Computed values

According to PBE0@PBE, ZrGeSi2O8 [P3, no. 143] (pressure: 2 GPa) has a calculated lowest direct band-gap energy E_dir of 7.374 eV. At the PBE+D3(BJ) level, SnZrGe2S8 [Pmm2, no. 25] shows a D_calc of 3.965 g/cm³, a nearest-neighbor distance averaged over all atoms of 2.424 Å, a unit cell dimension a of 3.516 Å, a lattice parameter b of 5.015 Å, a c of 14.53 Å and an average distance from the S site to its first coordination shell of 2.474 Å. According to PBEsol, smithsonite (ZnCO3) [R-3c, no. 167] (remark: without LO-TO splitting) has an ω_max(Γ) of 1405 cm^-1. When it is measured, the highest zone-centre phonon is 1408 cm⁻¹ (powder, Raman). According to PBEsol, MgZnGe2O6 [R3] (at 6 GPa) has a unit cell dimension a of 4.929 Å, a c of 13.63 Å, a D_calc of 5.749 g/cm³ and a nearest-neighbor distance averaged over all atoms of 1.886 Å. At the MACE-MPA-0 (machine-learned potential) level, intermetallic FeCoNi2 [Pmma, no. 51] ((001) biaxial strain, ε = -0.8%) shows a volume of 11.1 A^3/atom. At the HSE06 level, HfTiSO [P3m1, no. 156] (using the HfZrSO cell parameters) shows a calculated E_gap of 0.00 eV. At the PBEsol level, L10 NiFe ((001) biaxial strain, ε = +1.2%) shows a magnetization M of 1.61 μB per atom. In the lab, unstrained Fe0.5Ni0.5 (alloy, Fm-3m) shows a saturation moment per atom of 1.56 μB (single crystal, 300 K, disordered, volume magnetization). According to PBE, the calcium bismuth tantalum oxide Ca2BiTaO6 [P4/mmm, no. 123] (using the Sr2BiTaO6 cell parameters) (remark: doubtful) has a density of states within about 0.2 eV of the Fermi energy of 0.111 states/eV per atom. According to r2SCAN, CdS2V2O10 [Fddd] has a magnetization M of 0.25 μB per atom. At the PBE level, the barium zirconium sulfide BaZrS3 [P63/mmc, no. 194] (remark: doubtful: it includes the strain energy of another functional's geometry) shows an E_f of -1.78 eV atom⁻¹. According to rigid-ion Morse (force field), orthorhombic BaTiO3 ((001) biaxial strain, ε = -1.6%) (remark: doubtful) has a strain energy of 7.382 meV per atom and an average in-plane normal stress (+ tensile, − compressive) of -5.919 GPa. At the LDA level, the ruthenium cobalt platinum silicide RuCoPtSi6 [P3m1, no. 156] (applied [1-100]–[0001] shear of +2.25%) shows a density of states within about 0.2 eV of the Fermi energy of 0.382 states/eV per atom. At the PBEsol level, dyscrasite (Ag3Sb) [Pmm2, no. 25] shows a unit cell dimension a of 3.152 Å, a lattice parameter b of 4.686 Å, a c of 5.105 Å, a D_calc of 9.808 g/cm³ and a nearest-neighbor distance averaged over all atoms of 2.901 Å. Experimentally, Ag3Sb (Pmm2) has a = 3.008, b = 4.828, c = 5.214 Å (diffraction, on the paper's own axes) and a density of 9.75 g/cm³ (dyscrasite, calculated from X-ray cell). At the PBE level, cubic Ca3NAs (remark: without LO-TO splitting) shows an ω_max(Γ) of 348 cm^-1. According to MACE-MPA-0 (machine-learned potential), LiHgB2C2 [P-3m1, no. 164] (remark: doubtful: it relaxed to a cell whose proportions differ from the given one's by over 8%) has a G_Hill of 37.06 GPa, a Hill Young's modulus E_H of 98.52 GPa, an elastic constant C11 of 385.1 GPa, an elastic constant C12 of 146.3 GPa, an elastic constant C13 of 8.74 GPa and an elastic constant C33 of 75.98 GPa. According to rSCAN, the indium gallium aluminum nitride InGa2Al2N5 [R3m, no. 160] has a CBM effective mass of 0.21 m_e.